First-principles data

When CaMnIrP2 (I-4m2) is calculated with DFT (PBE) (remark: doubtful: it includes the strain energy of another functional's geometry), the E<sub>form</sub> is -0.80 eV per atom.

When Co<sub>2</sub>Pd<sub>2</sub>Mn (R3m) (biaxially strained by -2.4% in the (0001) plane) is calculated with PET-OMat-S (machine-learned potential), the volume is 13.0 Å^3/atom.

We ran PET-OMAD-S (machine-learned potential) on BaSrTi2O6 (P4/mmm) and found that its frequency of the lowest Γ-point optical mode (negative values denote imaginary frequencies) is -135.1 cm⁻¹.

When ScAlN<sub>2</sub> (Pna2<sub>1</sub>) is calculated with DFT (PBE), the E<sub>form</sub> is -1.47 eV per atom.

When NbW<sub>3</sub>CrN<sub>5</sub> (P3m1) is calculated with DFT (PBE), the net magnetization is 0.07 μB per atom.

When Hf<sub>2</sub>GeSiO<sub>8</sub> (I-4) is calculated with SevenNet-0 (machine-learned potential), the incompressibility is 226 GPa.

When Ga<sub>2</sub>ScAlO<sub>6</sub> (P1) (biaxially strained by +0.5% in the (100) plane) is calculated with DFT-LDA, the electron effective mass is 0.35 m_e.

When W<sub>4</sub>SSe<sub>7</sub> (P3m1) (+2.4% biaxial strain in (0001), no Poisson relaxation) is calculated with DFT (PBE), the electron effective mass is 0.45 m_e.

When Sr<sub>2</sub>ScReO<sub>6</sub> (Fm-3m) is calculated with DFT (PBEsol), the lattice parameter a is 7.972 angstrom, the crystal density is 6.587 g/cm3, the mean nearest-neighbor separation is 2.122 angstrom, the smallest first-neighbour distance of oxygen is 1.933 angstrom and the distance from oxygen to the furthest atom in its first coordination sphere is 2.053 angstrom.

When an ultrathin sheet of CrAsS<sub>4</sub> (in-plane ε<sub>xx</sub> = ε<sub>yy</sub> = +1.5%) is calculated with SCAN (remark: not the ground state), the VBM depth below vacuum is 6.46 eV.

We ran HSE06 hybrid DFT on Sr<sub>2</sub>Ti<sub>2</sub>O<sub>3</sub>Se<sub>3</sub> (Cmmm) (external pressure of 6 GPa) (remark: doubtful: the step to a band edge, which was taken from another method's bands, may not hold here) and found that its computed energy gap is 0.90 eV.

We ran SevenNet-0 (machine-learned potential) on Nb<sub>3</sub>MoCo<sub>12</sub> (P4/mmm) (remark: without LO-TO splitting) and found that its maximum zone-center phonon frequency (no LO-TO splitting) is 240 cm⁻¹.

When WNbS<sub>4</sub> (C2/m) (external pressure of 3 GPa) is calculated with PBE+D3(BJ), the D(E) averaged from about 0.4 eV below to about 0.4 eV above E<sub>F</sub> is 0.424 states/eV per atom.

When BAl<sub>3</sub>PSbAs<sub>2</sub> (Amm2) is calculated with PET-OMat-S (machine-learned potential) (remark: without LO-TO splitting), the maximum zone-center phonon frequency (no LO-TO splitting) is 545 cm⁻¹.

We ran DFT-LDA on NiAs-type molybdenum mononitride (P6<sub>3</sub>/mmc) and found that its D(E) averaged from about 0.2 eV below to about 0.2 eV above E<sub>F</sub> is 0.465 states/eV per atom and its mean magnitude of the group velocity on the Fermi surface is 7.098 10⁵ m/s.

We ran PET-OMat-S (machine-learned potential) on Pb<sub>5</sub>STe<sub>4</sub> (I4/mmm) and found that its volume is 33.9 Å^3/atom.

Experimentally, Al0.5In0.5P (alloy, F-43m) has a smallest direct gap of 2.69 eV (film, 5 K). We ran GW (G0W0@PBE) on InAlP<sub>2</sub> (P-4m2) (biaxially strained by +2% in the (001) plane) (remark: doubtful: the k-mesh, or the interpolation on it, may be too coarse) and found that its computed energy gap is 1.94 eV.

When TaSiC<sub>2</sub> (R3m) is calculated with SCAN (remark: doubtful: it includes the strain energy of another functional's geometry), the E<sub>form</sub> is 0.03 eV per atom.

We ran mBJ on AgCo<sub>4</sub>InS<sub>8</sub> (F-43m) (external pressure of 4 GPa) and found that its computed minimum vertical band gap is 1.615 eV.

When Cd<sub>4</sub>HgSe<sub>2</sub>Te<sub>3</sub> (Imm2) is calculated with DFT (PBEsol), the volume is 31.8 Å^3/atom.

We ran r2SCAN meta-GGA on Li<sub>2</sub>RhPtGa<sub>4</sub> (R-3m) (biaxially strained by +1% in the (0001) plane) and found that its D(E) averaged from about 0.2 eV below to about 0.2 eV above E<sub>F</sub> is 0.323 states/eV per atom, its energy relative to the unstrained structure is 2.043 meV atom⁻¹ and its avg. in-plane stress (+ = tension) is 2.263 GPa.

We ran MACE-MPA-0+D3(BJ) (machine-learned potential) on CaAgPO4 (Cmcm) and found that its incompressibility is 97 GPa.

Experimentally, HfSiO4 (I41/amd) has a volume of 10.73 Å³/atom (diffraction). When hafnium silicate (HfSiO<sub>4</sub>) (P2) is calculated with DFT (PBEsol), the volume is 15.5 Å^3/atom.

We ran r2SCAN meta-GGA on an ultrathin sheet of InGa<sub>5</sub>Te<sub>6</sub> and found that its lattice parameter a is 4.132 angstrom, its unit-cell parameter b is 23.83 angstrom, its mean nearest-neighbor separation is 2.583 angstrom, its thickness between the outermost atoms is 5.550 angstrom, its smallest first-neighbour distance of indium is 2.592 angstrom and its distance from indium to the furthest atom in its first coordination sphere is 2.831 angstrom.

When MgHgSeTe (R3m) is calculated with DFT (PBEsol), the lattice parameter a is 4.436 angstrom, the unit-cell parameter c is 21.45 angstrom, the crystal density is 5.879 g/cm3 and the mean nearest-neighbor separation is 2.677 angstrom.

When MnFeCo6 (P4/mmm) (-1.6% uniaxial strain along [110]) is calculated with DFT-LDA, the average Poisson strain is 0.378 %.

When AuBiSn<sub>2</sub>O<sub>6</sub> (Pmm2) is calculated with DFT (PBE), the crystal density is 8.490 g/cm3, the mean nearest-neighbor separation is 2.098 angstrom, the lattice parameter a is 4.101 angstrom, the unit-cell parameter b is 8.717 angstrom, the unit-cell parameter c is 4.045 angstrom and the ⟨d<sub>NN</sub>⟩ (Bi site, 4-fold coordination) is 2.348 angstrom.

When W<sub>3</sub>Ru<sub>2</sub>Al<sub>3</sub> (Pmm2) is calculated with PET-OMat-S (machine-learned potential), the frequency of the lowest Γ-point optical mode (negative values denote imaginary frequencies) is -85.58 cm⁻¹.

When Na<sub>4</sub>BrCl<sub>3</sub> (Pm-3m) (biaxially strained by +3% in the (001) plane) is calculated with DFT (PBEsol), the energy relative to the unstrained structure is 5.652 meV atom⁻¹ and the avg. in-plane stress (+ = tension) is 1.451 GPa.

We ran DFT-LDA on RuCoNiSi<sub>6</sub> (P3m1) (+1.5% biaxial strain in (0001), no Poisson relaxation) and found that its mean nearest-neighbor separation is 2.321 angstrom, its smallest first-neighbour distance of ruthenium is 2.381 angstrom and its distance from ruthenium to the furthest atom in its first coordination sphere is 2.486 angstrom.

When KLiSe2 (P63/mmc) (on the lattice of KLiS2) is calculated with DFT (PBEsol), the mean nearest-neighbor separation is 2.715 angstrom and the d<sub>avg</sub> (Se site to first-shell neighbours) is 2.454 angstrom.

We ran MACE-MPA-0 (machine-learned potential) on Ga3P2As (P3m1) and found that its E<sub>form</sub> is -0.40 eV per atom.